1. ferberite (FeO4W) (P2/c), [100]–[010] shear strain: +2.25%: PBEsol density of electronic states g(E) within roughly 0.4 eV on either side of the Fermi level 0.463 states/eV per atom, spin polarisation of the electronic states near the Fermi level -99.52 %, largest atomic spin magnetic moment 3.540 μB, strain energy 0.832 meV per atom, τ 1.161 GPa; vs measured: FeO4W (P2/c): ordered moment = 4.75 μB (for Fe, at 30 K, by neutron diffraction, on a powder)
2. CGeSi8Sn6 (Cm): PBE a-axis lattice constant 14.24 Å, unit-cell parameter b 8.237 Å, unit-cell edge length c 8.037 Å, density ρ 4.351 g/cc, mean nearest-neighbour distance 2.366 Å, lattice angle β of the conventional cell 124.2 °
3. Br2KTl (P-3m1): PET-MAD-S 1.6 (machine-learned potential) V/N 37.0 Å^3/atom
4. Hf2Se6V, nanosheet: PBE net spin moment 0.13 Bohr magnetons per atom
5. TaNbP2 (Pmm2): PBEsol (remark: doubtful) avg. Fermi velocity v_F 3.361 10⁵ m/s
6. S4Te2Ti3 (P-3m1): LDA (remark: doubtful: it includes the strain energy of another functional's geometry) ΔE_f -1.19 eV/atom
7. Cd2HgS5Zn2 (R3m), ε_biax = +3% in the (0001) plane: CHGNet 0.3.0 (machine-learned potential) V/N 24.4 Å^3/atom
8. MgN2Sn (R3m), +2% strain applied along the [0001] axis: SevenNet-0+D3(BJ) (machine-learned potential) lowest Γ-point phonon frequency excluding acoustic modes (imaginary reported as negative) 128.6 cm⁻¹
9. Ga2PAs (P-4m2), +2.25% shear strain between [110] and [001]: PBE0@PBE theoretical direct band gap 2.201 eV; vs measured: GaP0.5As0.5 (alloy, F-43m): smallest direct gap = 2.04 eV (polycrystal, 1e+17 carriers per cm³, 300 K, electroreflectance)
10. Ni3Y (Pm-3m): r²SCAN+rVV10 net spin moment 0.12 Bohr magnetons per atom; vs measured: Ni3Y (R-3m): saturation moment per atom = 0.04 μB
11. AgO8S2V (C2/m): PBE+U largest atomic spin magnetic moment 1.900 μB
12. ordered Mo0.25W0.75S2 (Imm2), ε_biax = -1% in the (010) plane: GFN1-xTB (tight binding) hole conductivity effective mass (directional harmonic mean) 0.781 m₀, strain energy 2.446 meV per atom, average of the two in-plane principal stresses (tension taken as positive) -2.334 GPa